First-principles data

Mg$_2$SiGeO$_6$ in R3 / rigid-ion Morse (force field) / atomic volume 9.5 Å3/atom
B2 MgAu in Pm$\bar{3}$m / GGA-PBEsol / atomic volume 17.3 Å3/atom [observed: volume = 17.48 Å³/atom (diffraction)]
molybdomenite (PbSeO$_3$) / DFT-LDA / atomic volume 15.1 Å3/atom [observed: volume = 15.93 Å³/atom (diffraction)]
LaFe$_2$P$_2$ in I4/mmm / GGA-PBEsol / atomic volume 15.3 Å3/atom
In$_2$B$_4$N$_3$P$_3$ in Cm / PET-OMat-S (machine-learned potential) / atomic volume 12.0 Å3/atom
InGaSSe in R3m / r2SCAN+D3(BJ) / atomic volume 25.4 Å3/atom
In2GaAlO6 in Cm / GGA-PBE / atomic volume 12.2 Å3/atom
AlB2-type HfB$_2$ in P6/mmm / PET-OMAD-S (machine-learned potential) / atomic volume 9.8 Å3/atom [observed: volume = 9.90 Å³/atom (diffraction)]